When Hf3Cr2In3 in Immm (spin-restricted) is calculated with DFT (PBEsol), the cell volume per atom is 18.3 A^3/atom.

When La8IrRuZn6 in Cmmm is calculated with DFT (r2SCAN), the cell volume per atom is 25.3 A^3/atom.

We ran hybrid DFT (HSE06) on Zr3TaNb8 in R3m and found that its cell volume per atom is 19.5 A^3/atom.

When SrBiO3 in C2/m is calculated with WC, the cell volume per atom is 15.5 A^3/atom. Experimentally, SrBiO3 (P21/c) has a volume of 15.38 Å³/atom (diffraction).